orthorhombic P$_2$Si (Pnma) by r2SCAN+rVV10 => volume 16.4 Å³ per atom; vs observed: P2Si (Pa-3): volume = 15.36 Å³/atom (diffraction)